{"formula": "Cd₄P₂I₃", "sg": "Pbca, orthorhombic", "xc": "PBE0", "volume per atom [A^3/atom]": 29.6, "lab value": "volume = 28.83 Å³/atom (diffraction)"}
{"formula": "alpha-La₂S₃", "xc": "vdW-DF3-opt2", "volume per atom [A^3/atom]": 24.6, "lab value": "volume = 25.78 Å³/atom (diffraction)"}
{"formula": "C40 VSi₂", "xc": "LAK", "volume per atom [A^3/atom]": 12.6, "lab value": "volume = 12.82 Å³/atom (diffraction)"}
{"formula": "Ba2SmInSe5", "sg": "Cmc21", "xc": "BLYP", "volume per atom [A^3/atom]": 33.5, "lab value": "volume = 29.67 Å³/atom (153 K, diffraction)"}
{"formula": "CuDyGe", "sg": "P6₃mc, hexagonal", "xc": "RPBE", "volume per atom [A^3/atom]": 19.7}
{"formula": "TlAsSe₂", "sg": "P2₁/c, monoclinic", "xc": "r²SCANh", "volume per atom [A^3/atom]": 29.1, "lab value": "volume = 27.29 Å³/atom (293 K, diffraction)"}
{"formula": "Na2Ta4O11", "sg": "R-3c", "xc": "rVV10", "volume per atom [A^3/atom]": 12.5, "lab value": "volume = 11.99 Å³/atom (diffraction)"}
{"formula": "monoclinic Cu₂GeS₃", "xc": "r²SCAN+D4", "volume per atom [A^3/atom]": 18.0}
{"formula": "W₃Al₂O₁₂", "sg": "Pbcn, orthorhombic", "xc": "revPBE+D3", "remark": "D3 may have made this false", "volume per atom [A^3/atom]": 15.5}
{"formula": "columbite Nb₂MnO₆", "xc": "r²SCAN0", "volume per atom [A^3/atom]": 11.6, "lab value": "volume = 11.73 Å³/atom (diffraction)"}
{"formula": "Cr₃B₄", "sg": "Immm, orthorhombic", "xc": "HSE06+D3", "volume per atom [A^3/atom]": 8.2, "lab value": "volume = 8.20 Å³/atom (diffraction)"}
{"formula": "chalcopyrite ZnGeAs₂", "xc": "PBE", "volume per atom [A^3/atom]": 23.5, "lab value": "volume = 22.40 Å³/atom (diffraction)"}
{"formula": "MgNaF₃", "sg": "Pnma, orthorhombic", "xc": "HSE06", "volume per atom [A^3/atom]": 11.3, "lab value": "volume = 11.29 Å³/atom (300 K, diffraction)"}
{"formula": "bismite (Bi₂O₃)", "xc": "PBE", "volume per atom [A^3/atom]": 17.3, "lab value": "volume = 16.47 Å³/atom (diffraction)"}
{"formula": "ZrI₃", "sg": "Pmmn, orthorhombic", "xc": "revPBE+D3", "volume per atom [A^3/atom]": 35.4, "lab value": "ZrI3 (P63/mcm): volume = 37.78 Å³/atom (diffraction)"}
{"formula": "h-InYO₃", "xc": "B3LYP", "volume per atom [A^3/atom]": 14.3, "lab value": "volume = 13.86 Å³/atom (diffraction)"}